formula; symmetry; case; theory; result; lab value
Sc4CoCu2Ga; No. 166; (10-10) in-plane biaxial strain of +2.4%; HSE06; calculated VBM–CBM gap 0.00 eV; -
CrB3; No. 166; -; r²SCAN; "elastic constant C33 335.9 GPa; elastic constant C44 232.6 GPa; isotropic Poisson ratio (VRH) 0.199; vL (polycrystal) 11.01 km/s; polycrystalline shear wave velocity 6.747 km/s; ΘD (elastic) 1113 K"; -
6H-ZnS; P63mc; -1.5% uniaxial strain along [11-20]; Stillinger-Weber (force field); atomic volume 19.7 Å3/atom; unstrained ZnS (10-layer polytype, P63mc): volume 19.76 Å³/atom (diffraction)
FeCo3B4; No. 25; -; MACE-MPA-0 (machine-learned potential); lowest optical-branch frequency at the BZ center (negative for an imaginary mode) 164.6 cm^-1; -
NaHSe; Cc; -; HSE06+BSE; 50th-percentile optical transition energy 5.798 eV; -
BaVS3; No. 221; -; r²SCAN; "average DOS within approximately ±0.2 eV of the Fermi level 0.705 states/eV per atom; electron spin polarization in an energy window around EF 89.52 %; largest local magnetic moment (spin contribution) 1.212 Bohr magnetons"; -
La2NiCdO6; No. 148; in the unit cell of La2NiZnO6; r²SCAN; effective mass of electrons 1.83 m_0; -
W2Ru5; R-3m; +1.2% biaxial strain in the (0001) plane; HSE06; calculated VBM–CBM gap 0.00 eV; -